First-principles data

formula  space group  system  theory  remark  result  experiment
orthorhombic ThSeF<sub>2</sub>  Pmmn, orthorhombic  -  DFT (PBEsol)  -  bulk modulus 114 GPa  -
tetragonal AuGaTe<sub>2</sub>  I-42d, tetragonal  -  PET-MAD-S 1.6+D3(BJ) (machine-learned potential)  -  volume 29.5 Å³ per atom  -
rhombohedral NiMoF<sub>6</sub>  R-3, rhombohedral  -  DFT (r2SCAN)  -  hole mass (harmonic mean over directions) 4.930 m_e; largest spin moment on one atom 1.732 μB  -
B1 indium monoselenide  -  -  hybrid DFT (HSE06)  -  density of states within about 0.2 eV of the Fermi level 0.454 states/eV per atom; mean Fermi velocity 9.002 10⁵ m/s  -
tetragonal V<sub>4</sub>Rh<sub>4</sub>ZnIn<sub>3</sub>  I4mm, tetragonal  -  DFT (PBEsol)  -  highest zone-centre vibration of the computed cell 323.7 cm⁻¹  -
orthorhombic TlGaAl<sub>3</sub>As<sub>5</sub>  Imm2, orthorhombic  -  GFN1-xTB (tight binding)  -  bulk modulus 53 GPa  -
TiNb3C2P2  P3m1  -  DFT (r2SCAN)  -  volume 13.4 Å³ per atom  -
orthorhombic NbPd  Pmma, orthorhombic  -  DFT (r2SCAN)  -  density of states within about 0.2 eV of the Fermi level 0.922 states/eV per atom; mean Fermi velocity 3.981 10⁵ m/s; Drude plasma energy (mean over directions) 5.652 eV; resistivity times mean free path, ρλ (mean over directions) 8.300 10⁻¹⁶ Ω m²  -
orthorhombic calcium metagermanate perovskite  -  -2.25% (100) biaxial strain  r2SCAN+D3(BJ)  -  volume 10.0 Å³ per atom  unstrained CaGeO3 (Pnma): volume = 10.32 Å³/atom (diffraction)
ZnSiAs2  R3m  +2% biaxial strain in the (11-20) plane  PET-MAD-S 1.6 (machine-learned potential)  -  lowest optical phonon at the zone centre (negative if imaginary) 66.65 cm⁻¹  -
AlTe  Fm-3m  -  DFT (r2SCAN)  -  density of states within about 0.2 eV of the Fermi level 0.443 states/eV per atom; mean Fermi velocity 9.716 10⁵ m/s  -
orthorhombic Sn<sub>2</sub>SeTe  Pmmn, orthorhombic  -  DFT (r2SCAN)  -  energy of formation -0.32 eV per atom  -
tetragonal CdCuOS  P4/nmm, tetragonal  -  MACE-MPA-0 (machine-learned potential)  -  lowest optical phonon at the zone centre (negative if imaginary) 30.85 cm⁻¹  -
orthorhombic CuIrSiS<sub>4</sub>  Imma, orthorhombic  -  DFT (PBEsol)  doubtful  hole mass (harmonic mean over directions) 0.549 m_e  -
monoclinic HfZr<sub>2</sub>N  C2, monoclinic  uniaxial strain ε = -1% along [100]  DFT (PBEsol)  -  theoretical band gap 0.00 eV  -
hexagonal MoPdGa  P-6m2, hexagonal  -  WC  doubtful: the cell isn't fully relaxed  density of states within about 0.2 eV of the Fermi level 0.804 states/eV per atom; mean Fermi velocity 4.048 10⁵ m/s  -